First-principles data

## WMo3Te8 in Pmm2, -1.6% biaxial strain in the (010) plane
rev-vdW-DF2 results
longest Mo bond length in the first coordination shell: 2.724 Å
strain perpendicular to the (010) plane: 0.835 %

## titanium in Fm-3m, #225
PBE results
incompressibility: 110 GPa
lab value: Ti (α, P63/mmc): bulk modulus = 108.4 GPa

## A15 Mo3Ga in Pm-3n, #223, +1.2% biaxial strain parallel to (110)
PBEsol results
computed bandgap energy: 0.00 eV
lab value: unstrained Mo3Ga (Pm-3n): band gap = 0 eV (a metal, no gap)

## K1 O6 Sc1 Ti2 in Amm2, #38
MACE-MPA-0+D3(BJ) (machine-learned potential) results
lowest optical phonon frequency at Γ (imaginary shown as negative): -28.46 cm-1

## Ba2AlNbO6 in Fm-3m
PBE+D3(BJ) results
atomic volume: 12.7 A^3/atom

## F5 Fe1 Pb1 Rb1 in Imma, #74
PBE+U results
E_f: -2.63 eV/atom

## silica in I4_1/amd, #141
mBJ results
computed bandgap energy: 7.45 eV
lab value: SiO2 (phase not stated): band gap = 9.0 eV (300 K)

## 2H-SnS2 in P-3m1, +1% uniaxial strain along [1-100]
PBEsol+D3 results
remark: without LO-TO splitting
highest optical phonon frequency at Γ: 336 cm-1
lab value: unstrained SnS2 (P-3m1): highest zone-centre phonon = 339 cm⁻¹ (single crystal, room-temperature far-infrared reflectivity)

## Cs2CdPbBr6 in Fm-3m
PBEsol results
atomic volume: 36.5 A^3/atom

## C1 Si1 Ta1 W1 in R3m, #160
PET-MAD-S 1.6 (machine-learned potential) results
atomic volume: 13.3 A^3/atom

## Co1 F4 Mn1 in P-4m2, #115
PBE+U results
E_f: -2.60 eV/atom

## molybdenum mononitride in P6_3/mmc, #194
r2SCAN+D3(BJ) results
lattice constant a: 2.840 Å
length of lattice vector c: 11.37 Å
ρ_calc: 9.193 g/cc
average nearest-neighbour interatomic distance: 2.153 Å
minimum Mo–neighbor distance d_min: 2.135 Å
lab value: MoN (hexagonal): density = 9.2 g/cm³ (298 K)

## Eu2 Ge2 Ir1 Ru1 in Pmc2_1, #26
PBE+U results
largest on-site spin moment: 6.720 μ_B

## Ge1 N4 O1 Se1 Si3 in P1, #1, +0.75% biaxial strain parallel to (100)
CHGNet 0.3.0+D3(BJ) (machine-learned potential) results
atomic volume: 13.3 A^3/atom

## NiAgRu2 in P4mm
SevenNet-0 (machine-learned potential) results
lowest optical phonon frequency at Γ (imaginary shown as negative): 83.71 cm-1

## Al5Ga3Te4Se4, sheet, +0.8% biaxial strain in its plane
HSE06@PBE results
remark: doubtful
E_vac − E_CBM: 3.59 eV

## O8 Si3 Zr1 in P-4m2, #115, +3% biaxial strain parallel to (001)
PET-OMAD-S+D3(BJ) (machine-learned potential) results
atomic volume: 20.2 A^3/atom

## H2O in C2221
PBE+D3(BJ) results
lattice constant a: 4.340 Å
unit-cell parameter b: 7.131 Å
length of lattice vector c: 6.612 Å
ρ_calc: 1.170 g/cc
average nearest-neighbour interatomic distance: 1.082 Å
minimum H–neighbor distance d_min: 1.015 Å
lab value: a = 4.5, b = 7.8, c = 5.56 Å (diffraction, on the paper's own axes); H2O (ice Ih, P63/mmc): density = 0.92 g/cm³ (273 K)

## B2 N6 Sc3 Y1 in Cm, #8
r²SCAN results
harmonic average of the effective mass of holes over crystal directions: 1.512 mₑ

## CuSe2 in Pnnm
PET-OMat-S (machine-learned potential) results
atomic volume: 19.9 A^3/atom
lab value: volume = 20.40 Å³/atom (diffraction)

## C2 Cd1 Sn1 Ti4 in P-6m2, #187
LDA results
atomic volume: 14.1 A^3/atom

## Al1 O6 Sc3 in R3, #146
LDA results
remark: doubtful
harmonic average of the effective mass of holes over crystal directions: 1.341 mₑ

## Nb1 O6 Sr2 Ti1 in Fm-3m, #225, +1.5% strain applied along the [110] axis
RPBE+U results
average DOS within approximately ±0.2 eV of the Fermi level: 0.213 states/eV per atom

## copper gallium oxide in P3m1, #156, +1% biaxial strain parallel to (0001)
LDA results
net magnetization: 0.00 μB per atom